Simulation summary

When Cu2Cd2N (P4/mmm, No. 123) is calculated with PET-OMat-S (machine-learned potential), the Voigt–Reuss–Hill shear modulus is 16.31 GPa, the polycrystalline Young's modulus (Hill) is 45.29 GPa, the elastic tensor component C11 is 163.8 GPa, the elastic tensor component C12 is 114.2 GPa, the elastic tensor component C13 is 48.11 GPa and the elastic tensor component C33 is 46.87 GPa.
When Cu4Co3Ni (P4/mmm) is calculated with EAM (force field), the Voigt–Reuss–Hill shear modulus is 65.09 GPa, the polycrystalline Young's modulus (Hill) is 170.1 GPa, the elastic tensor component C11 is 265.2 GPa, the elastic tensor component C12 is 60.85 GPa, the elastic tensor component C13 is 121.1 GPa and the elastic tensor component C33 is 185.8 GPa.
We ran MACE-MPA-0 (machine-learned potential) on Mo2Co3Pt3 (Pmmm, No. 47) and found that its Voigt–Reuss–Hill shear modulus is 129.7 GPa and its polycrystalline Young's modulus (Hill) is 332.1 GPa.
We ran PET-OMat-S (machine-learned potential) on MoFeGa2Ge2 (P-4m2, No. 115) and found that its Voigt–Reuss–Hill shear modulus is 36.00 GPa, its polycrystalline Young's modulus (Hill) is 97.52 GPa, its elastic tensor component C11 is 122.6 GPa, its elastic tensor component C12 is 96.66 GPa, its elastic tensor component C13 is 88.32 GPa and its elastic tensor component C33 is 253.4 GPa.
We ran PET-OMat-S (machine-learned potential) on YScIn2N4 (P2/m) and found that its Voigt–Reuss–Hill shear modulus is 85.18 GPa and its polycrystalline Young's modulus (Hill) is 217.2 GPa.
We ran EAM (force field) on PtCu3Al (R3m, No. 160) and found that its Voigt–Reuss–Hill shear modulus is 30.44 GPa, its polycrystalline Young's modulus (Hill) is 83.32 GPa, its elastic tensor component C11 is 168.3 GPa, its elastic tensor component C12 is 90.95 GPa, its elastic tensor component C13 is 64.73 GPa and its elastic tensor component C33 is 174.2 GPa.
We ran MACE-MPA-0 (machine-learned potential) on MgZnO2 (P3m1) and found that its Voigt–Reuss–Hill shear modulus is 43.37 GPa, its polycrystalline Young's modulus (Hill) is 116.7 GPa, its elastic tensor component C11 is 194.4 GPa, its elastic tensor component C12 is 106.6 GPa, its elastic tensor component C13 is 90.53 GPa and its elastic tensor component C33 is 174.0 GPa.
When InGaBSb3 (Cm) is calculated with MACE-MPA-0 (machine-learned potential), the Voigt–Reuss–Hill shear modulus is 20.67 GPa and the polycrystalline Young's modulus (Hill) is 55.01 GPa.
When In2GaAlSb4 (Pmm2, No. 25) is calculated with DFT (PBEsol), the Voigt–Reuss–Hill shear modulus is 23.68 GPa and the polycrystalline Young's modulus (Hill) is 60.41 GPa.
When Mg2ZrGeO6 (R3, No. 146) is calculated with DFT (PBE), the Voigt–Reuss–Hill shear modulus is 74.44 GPa, the polycrystalline Young's modulus (Hill) is 189.2 GPa, the elastic tensor component C11 is 283.1 GPa, the elastic tensor component C12 is 122.5 GPa and the elastic tensor component C13 is 65.49 GPa.
When CdHgBe2S4 (P3m1) is calculated with MACE-MPA-0 (machine-learned potential), the Voigt–Reuss–Hill shear modulus is 23.87 GPa, the polycrystalline Young's modulus (Hill) is 63.45 GPa, the elastic tensor component C11 is 80.79 GPa, the elastic tensor component C12 is 42.69 GPa, the elastic tensor component C13 is 43.57 GPa and the elastic tensor component C33 is 160.4 GPa.
We ran PET-MAD-S 1.6 (machine-learned potential) on Al3PAs2 (P3m1, No. 156) and found that its Voigt–Reuss–Hill shear modulus is 41.79 GPa, its polycrystalline Young's modulus (Hill) is 104.9 GPa, its elastic tensor component C11 is 135.4 GPa, its elastic tensor component C12 is 43.56 GPa, its elastic tensor component C13 is 34.68 GPa and its elastic tensor component C33 is 145.0 GPa.
We ran Stillinger-Weber (force field) on Zn4S3Se (P3m1, No. 156) and found that its Voigt–Reuss–Hill shear modulus is 28.46 GPa, its polycrystalline Young's modulus (Hill) is 76.71 GPa, its elastic tensor component C11 is 120.4 GPa, its elastic tensor component C12 is 64.01 GPa, its elastic tensor component C13 is 63.25 GPa and its elastic tensor component C33 is 134.0 GPa.
When LuAl2GaO6 (R3, No. 146) is calculated with DFT (PBEsol), the Voigt–Reuss–Hill shear modulus is 92.65 GPa, the polycrystalline Young's modulus (Hill) is 240.4 GPa, the elastic tensor component C11 is 362.6 GPa, the elastic tensor component C12 is 174.9 GPa, the elastic tensor component C13 is 109.5 GPa and the elastic tensor component C33 is 293.4 GPa.
We ran PET-OMAD-S (machine-learned potential) on CsCl-type YAu (in the YZn lattice) and found that its Voigt–Reuss–Hill shear modulus is 36.34 GPa, its polycrystalline Young's modulus (Hill) is 97.03 GPa, its elastic tensor component C11 is 137.5 GPa, its elastic tensor component C12 is 78.39 GPa, its elastic tensor component C44 is 41.70 GPa and its Hill-averaged Poisson ratio is 0.335.
When rock-salt SnS (Fm-3m, No. 225) (in the PbS lattice) is calculated with DFT (PBE), the Voigt–Reuss–Hill shear modulus is 27.65 GPa, the polycrystalline Young's modulus (Hill) is 66.67 GPa, the elastic tensor component C11 is 90.11 GPa, the elastic tensor component C12 is 11.56 GPa, the elastic tensor component C44 is 21.80 GPa and the Hill-averaged Poisson ratio is 0.206. In experiments on unstrained SnS (Pnma), the shear modulus is 23.11 GPa (polycrystal, 97% dense, ultrasonic speeds), the Young's modulus is 39.6 GPa (ultrasonic pulse echo) and the Poisson's ratio is 0.251 (polycrystal, 97% dense, ultrasonic longitudinal and transverse speeds).
When TaNbC2 (P-6m2, No. 187) is calculated with PET-MAD-S 1.6 (machine-learned potential), the Voigt–Reuss–Hill shear modulus is 108.4 GPa, the polycrystalline Young's modulus (Hill) is 283.5 GPa, the Hill-averaged Poisson ratio is 0.307, the polycrystalline longitudinal elastic wave velocity vl is 6.422 km s⁻¹, the polycrystalline shear wave velocity is 3.388 km s⁻¹ and the θD from elastic constants is 478.5 K.
We ran DFT (PBEsol) on Ca3Ag3PBi2 (P-6, No. 174) (remark: doubtful) and found that its Voigt–Reuss–Hill shear modulus is 30.62 GPa, its polycrystalline Young's modulus (Hill) is 78.53 GPa, its elastic tensor component C11 is 93.11 GPa, its elastic tensor component C12 is 36.58 GPa, its elastic tensor component C13 is 45.43 GPa and its elastic tensor component C33 is 102.4 GPa.
When NaAgF2 (P4/mmm) is calculated with PET-MAD-S 1.6 (machine-learned potential), the Voigt–Reuss–Hill shear modulus is 13.93 GPa, the polycrystalline Young's modulus (Hill) is 38.80 GPa, the elastic tensor component C11 is 74.20 GPa, the elastic tensor component C12 is 64.31 GPa, the elastic tensor component C13 is 40.40 GPa and the elastic tensor component C33 is 102.8 GPa.
We ran MACE-MPA-0 (machine-learned potential) on Mg5S4Se (Cm, No. 8) and found that its Voigt–Reuss–Hill shear modulus is 18.55 GPa, its polycrystalline Young's modulus (Hill) is 49.96 GPa, its Hill-averaged Poisson ratio is 0.347, its polycrystalline longitudinal elastic wave velocity vl is 5.902 km s⁻¹, its polycrystalline shear wave velocity is 2.858 km s⁻¹ and its θD from elastic constants is 331.4 K.
We ran PET-OMat-S (machine-learned potential) on Sn2Ge3S5 (C2/m) and found that its Voigt–Reuss–Hill shear modulus is 29.96 GPa and its polycrystalline Young's modulus (Hill) is 73.72 GPa.
When TiCo6Ge3Si3 (P6mm, No. 183) is calculated with PET-OMat-S (machine-learned potential), the Voigt–Reuss–Hill shear modulus is 109.9 GPa, the polycrystalline Young's modulus (Hill) is 275.1 GPa, the elastic tensor component C11 is 314.7 GPa, the elastic tensor component C12 is 95.42 GPa, the elastic tensor component C13 is 104.8 GPa and the elastic tensor component C33 is 438.3 GPa.
We ran PET-MAD-S 1.6 (machine-learned potential) on Rb2PbCdBr6 (P4/mmm) and found that its Voigt–Reuss–Hill shear modulus is 9.68 GPa, its polycrystalline Young's modulus (Hill) is 25.31 GPa, its elastic tensor component C11 is 49.71 GPa, its elastic tensor component C12 is 8.33 GPa, its elastic tensor component C13 is 8.12 GPa and its elastic tensor component C33 is 48.15 GPa.
When zinc-blende ZnO is calculated with rigid-ion Morse (force field), the Voigt–Reuss–Hill shear modulus is 37.98 GPa, the polycrystalline Young's modulus (Hill) is 105.2 GPa, the elastic tensor component C11 is 171.9 GPa, the elastic tensor component C12 is 141.5 GPa and the elastic tensor component C44 is 68.87 GPa. In the lab, ZnO (P63mc) shows a shear modulus of 45.6 GPa (polycrystal, 298 K, density 5700 kg/m3, read from graph) and a Young's modulus of 129 GPa (approximate, value used for microwire).
We ran MACE-MPA-0 (machine-learned potential) on Ge3Si3N8 (C2, No. 5) and found that its Voigt–Reuss–Hill shear modulus is 116.8 GPa and its polycrystalline Young's modulus (Hill) is 295.6 GPa.
When CsRbF2 (R-3m, No. 166) is calculated with PET-MAD-S 1.6 (machine-learned potential), the Voigt–Reuss–Hill shear modulus is 12.19 GPa, the polycrystalline Young's modulus (Hill) is 31.72 GPa, the elastic tensor component C11 is 42.97 GPa, the elastic tensor component C12 is 16.32 GPa, the elastic tensor component C13 is 21.82 GPa and the elastic tensor component C33 is 33.68 GPa.
We ran PET-MAD-S 1.6 (machine-learned potential) on PbGe2Te3 (P-3m1, No. 164) and found that its Voigt–Reuss–Hill shear modulus is 28.88 GPa, its polycrystalline Young's modulus (Hill) is 71.12 GPa, its elastic tensor component C11 is 81.41 GPa, its elastic tensor component C12 is 16.26 GPa, its elastic tensor component C13 is 33.49 GPa and its elastic tensor component C33 is 67.87 GPa.
When Zr4PdPt3Si4 (Pm, No. 6) is calculated with SevenNet-l3i5 (machine-learned potential), the Voigt–Reuss–Hill shear modulus is 59.09 GPa, the polycrystalline Young's modulus (Hill) is 159.3 GPa, the Hill-averaged Poisson ratio is 0.348, the polycrystalline longitudinal elastic wave velocity vl is 5.104 km s⁻¹, the polycrystalline shear wave velocity is 2.465 km s⁻¹ and the θD from elastic constants is 323.2 K.
When Mo3CrN4 (C2/m) is calculated with PET-OMat-S (machine-learned potential), the Voigt–Reuss–Hill shear modulus is 192.3 GPa, the polycrystalline Young's modulus (Hill) is 476.0 GPa, the Hill-averaged Poisson ratio is 0.238, the polycrystalline longitudinal elastic wave velocity vl is 8.109 km s⁻¹, the polycrystalline shear wave velocity is 4.757 km s⁻¹ and the θD from elastic constants is 737.0 K.
We ran PET-OMat-S (machine-learned potential) on HfIrSi (P-62m, No. 189) and found that its Voigt–Reuss–Hill shear modulus is 102.8 GPa, its polycrystalline Young's modulus (Hill) is 265.0 GPa, its elastic tensor component C11 is 367.0 GPa, its elastic tensor component C12 is 134.6 GPa, its elastic tensor component C13 is 150.5 GPa and its elastic tensor component C33 is 288.4 GPa.
When Ba4CaO5 (I4/mmm, No. 139) is calculated with rigid-ion Morse (force field), the Voigt–Reuss–Hill shear modulus is 31.68 GPa, the polycrystalline Young's modulus (Hill) is 81.07 GPa, the elastic tensor component C11 is 99.56 GPa, the elastic tensor component C12 is 61.38 GPa, the elastic tensor component C13 is 19.92 GPa and the elastic tensor component C33 is 150.5 GPa.
When BAl2AsSb2 (Cm, No. 8) is calculated with DFT (PBEsol), the Voigt–Reuss–Hill shear modulus is 42.19 GPa, the polycrystalline Young's modulus (Hill) is 105.8 GPa, the Hill-averaged Poisson ratio is 0.254, the empirical-model Hv is 6.370 GPa and the polycrystalline longitudinal elastic wave velocity vl is 5.270 km s⁻¹.